Calculated properties

We ran DFT (r2SCAN) on V5ReSi2 (P42/nnm) and found that its net spin moment is 0.00 μB/atom.
We ran DFT (r2SCAN) on the (0001) face of MoIr$_{2}$Pt$_{6}$ (P-31m) and found that its work function is 5.27 eV.
We ran r2SCAN+U+rVV10 on LiCuO2 (C2/m) and found that its cell volume per atom is 9.5 Å^3/atom.
We ran DFT (r2SCAN) on CaBePF (R-3m) and found that its formation energy from the elements is -2.11 eV atom⁻¹.
We ran DFT (r2SCAN) on a neutral Se vacancy in Rb2Pd3Se4 (Fmmm) (Se-rich) and found that its formation enthalpy is 2.22 eV.
When CaMnO$_{2}$ (R-3m) is calculated with r2SCAN+U, the formation energy from the elements is -2.61 eV atom⁻¹.
We ran DFT (r2SCAN) on PbO (lead monoxide) (Pnma) and found that its cell volume per atom is 20.1 Å^3/atom. Experiment gives PbO (P4/nmm) a volume of 19.83 Å³/atom (295 K, diffraction).
We ran derived from HSE06, and from the study of a defect (r2SCAN, against HSE06's band edges, with one trapped carrier's self-interaction removed), and from the study of a defect (r2SCAN, against HSE06's band edges) on interstitial H in Pb4Zr3TiO12 (I4mm) and found that its defect formation energy of hydrogen in the +1 charge state at the hydrogen donor transition level is 1.30 eV.
We ran DFT (r2SCAN) on the (10-11) face of LiCuZnTe$_{2}$ (R3m) (remark: may be polar) and found that its γ$_{surf}$ is 0.32 J m⁻².
When Sr$_{3}$Sb$_{2}$O$_{6}$ (R-3) is calculated with DFT (r2SCAN), the mass per unit volume is 5.20 g/cc, the signed distance to the hull of all other phases (positive above) is 33 meV per atom and the energy of cohesion is 4.90 eV atom⁻¹.
When ZrNi$_{5}$ (P6/mmm) is calculated with DFT (r2SCAN), the average energy of a set of vacancies is 1.75 eV.
When H$_\text{i}$ in Ta$_{5}$Ni$_{6}$Sn$_{6}$ (Cm) is calculated with DFT (r2SCAN), the interstitial hydrogen binding energy is -0.62 eV, the effective volume of one added hydrogen atom is 1.8 Å³ and the change in total magnetization of the cell upon insertion of one H atom is 0.00 Bohr magnetons.